ordered Hf0.5Zr0.5TaSi2 in Pmm2, No. 25, +2% biaxial strain in the (001) plane
functional: r²SCAN
volume: 17 Å^3/atom

IrNiGe in Amm2
functional: PBE
volume: 14 Å^3/atom

Sc2InBN4 in P2/m, No. 10
functional: PET-MAD-S 1.6 (machine-learned potential)
volume: 13 Å^3/atom

ordered Sb2Se0.75Te0.25 in P3m1, No. 156
functional: PET-OMat-S (machine-learned potential)
volume: 30 Å^3/atom

orthorhombic perovskite KNbO3, +2% uniaxial strain along [100]
functional: PET-OMAD-S+D3(BJ) (machine-learned potential)
volume: 13 Å^3/atom
measured: unstrained KNbO3 (Amm2): volume 12.94 Å³/atom (diffraction)

Fe3AlSi in Pm-3m, No. 221
functional: PBEsol
volume: 14 Å^3/atom

fcc Cu
functional: PBE
volume: 12 Å^3/atom
measured: volume 11.50 Å³/atom (diffraction)

YScIn2N4 in R-3m
functional: r²SCAN
volume: 13 Å^3/atom